First-principles data

Calculations on BaCd<sub>2</sub>Sb<sub>2</sub> (Pnma, #62) with HSE06+D3 yield a volume per atom of 29.9 Å³ per atom.

With r²SCAN, we obtain for the (010) facet of HfZrRuPtSb<sub>2</sub> (Pmm2, #25) a γ<sub>surf</sub> of 1.83 J/m2.

Calculations on Zn<sub>3</sub>Ni<sub>13</sub>O<sub>16</sub> (Im-3m, #229) with r2SCAN+U yield a compression modulus of 209 GPa.

Calculations on Ba<sub>3</sub>SnO (Imma, #74) with r²SCAN yield a density of 5.55 g/cm³, a formation energy with respect to competing phases of -59 meV atom⁻¹, an E<sub>coh</sub> of 4.07 eV/atom and a density of states at the Fermi level of 0.02 per eV per atom.

With HSE, we obtain for rock-salt silver(I) chloride a valence-band N<sub>v</sub>*K* at the HSE06 level of 10.7, a hole mass m<sub>h</sub> along the lowest-mass direction with the HSE06 hybrid functional of 0.82 m_e, a largest principal hole effective mass (HSE06) of 0.82 m_e, a smallest HSE06 direct gap between the top two valence bands near the band edge of 0.03 eV, an assured hole Fermi surface complexity factor (HSE06) of 10.7 and an assured DOS mass m<sub>d</sub>* for holes from HSE06 of 3.99 m_e.

With Boltzmann equation in PET-MAD, on a structure that the potential relaxed and DFT didn't, we obtain for ZrSnO<sub>4</sub> (Cmmm, #65) (temperature: 300) a mean lattice thermal conductivity κ<sub>L</sub> at room temperature (BTE, machine learning potential) of 28.96 W/(m·K), a BTE-calculated κ<sub>latt</sub> in the direction of easiest heat flow at room temperature (ML interatomic potential) of 38.08 W/(m·K), a lowest principal lattice thermal conductivity (LTC) at room temperature from a phonon BTE calculation with a machine learning potential (MLP) of 23.31 W/(m·K), a κ<sub>L</sub>,max/κ<sub>L</sub>,min at room temperature (MLIP, BTE) of 1.63, a κ<sub>L</sub>,avg (300 K, isotopically pure, BTE, MLIP) of 29.81 W/(m·K) and a mode-averaged relative phonon linewidth ⟨Γ/ω⟩ (MLFF + BTE, 300 K) of 1.25 %.

With HSE, we obtain for VGa<sub>3</sub>Sb<sub>4</sub> (P-43m, #215) a computed band-gap energy of 1.28 eV.

Calculations on Ti<sub>3</sub>Be<sub>2</sub>Ge<sub>2</sub> (Immm, #71) (spin-orbit: if heavy) with phonons alone in r2SCAN, at 300 K yield a phonon contribution to the electrical resistivity at room temperature at the r2SCAN level, with any spin-orbit coupling (SOC) correction included of 27.88 μΩ cm and an electron λ<sub>mfp</sub> (300 K, r2SCAN, any SOC correction applied) of 6.1 nm.

With r²SCAN, we obtain for the (111) facet of CaNb<sub>4</sub>O<sub>8</sub> (Cm, #8) a γ<sub>surf</sub> of 0.73 J/m2.

With r2SCAN+rVV10, we obtain for BeInAsTe (R3m, #160) a compression modulus of 59 GPa.

Calculations on Ta<sub>5</sub>Se<sub>8</sub> (R3m, #160) with r2SCAN+rVV10 yield a largest atomic magnetic moment of 0.57 μB and a saturation magnetisation μ_0M_s of 0.00 T.

With r²SCAN, we obtain for CoRu<sub>3</sub>B<sub>6</sub> (P3m1, #156) (spin-orbit: if heavy) an Allen-Dynes logarithmic average frequency ω<sub>ln</sub> (r2SCAN, any SOC correction included) of 16.2 meV and a λ<sub>ep</sub>⟨(ħω)²⟩ in r²SCAN, including any correction for spin–orbit coupling of 237 meV².

Calculations on Ba<sub>4</sub>InSb<sub>3</sub>O<sub>12</sub> (I4<sub>1</sub>/amd, #141) with r2SCAN+rVV10 yield a net magnetization of 0.00 μ_B/atom.

Calculations on YTcRu (Imma, #74) with r²SCAN yield a volume per atom of 18.0 Å³ per atom.

With r²SCAN, we obtain for CuAlSi (P6<sub>3</sub>/mmc, #194) a root-mean-square band velocity at E<sub>F</sub> of 11.06 10⁵ m/s, a plasma energy along the a direction of 9.78 eV, a b-axis plasma frequency of 9.78 eV and a c-axis plasma frequency of 9.71 eV.

With r2SCAN+rVV10, we obtain for NdOCl (neodymium oxychloride) (P4/nmm, #129) a volume per atom of 18.3 Å³ per atom. Experimentally, it has a volume of 18.25 Å³/atom (diffraction).